PET-MAD-S 1.6 (machine-learned potential) run on Ca4Al6O13 in I-43m, -2% biaxial strain in the (001) plane finished: cell volume per atom = 14.5 Å3/atom [observed: unstrained Ca4Al6O13 (I-43m): volume = 15.12 Å³/atom (diffraction)]
DFT-PBE run on YSeH in P-6m2, +1.5% biaxial strain in the (0001) plane (remark: without LO-TO splitting) finished: ω_max(Γ) = 984 cm-1